First-principles data

| Formula | Symmetry | System | experiment | Theory | Result |
|---|---|---|---|---|---|
| rock salt calcium oxide | No. 225 | geometry: r2SCAN | smallest direct gap = 6.88 eV (NaCl structure, 2 K, at X) | G0W0@r2SCAN | calculated minimum direct band gap 7.08 eV |
| rock salt thorium mononitride | No. 225 | - | a = 5.159 Å (NaCl type, 298 K, melted, up to 1.2% oxygen impurity, Debye-Scherrer X-ray diffraction) | r2SCAN+D4 | lattice parameter a 5.157 Å |
| rock salt samarium monotelluride | - | 4f electrons treated as valence | band gap = 0.63 eV | HSEsol | calculated minimum direct band gap 0.55 eV |
| Gd5Si3 | No. 193 | - | volume = 25.19 Å³/atom (diffraction) | rVV10 | atomic volume 25.7 Å3/atom |